DFT results

Formula, Space group, System, Theory, Mean atomic volume [Å³ per atom], observed
PbTe, "P6₃/mmc, No. 194", uniaxial strain ε = -2% along [0001], HSE, 35, "unstrained PbTe (Fm-3m): volume = 33.61 Å³/atom (298 K, diffraction)"
HfZr3P4, P-6m2, P-6m2 order with 20% unlike pairs, PET-OMat-S (machine-learned potential), 19, -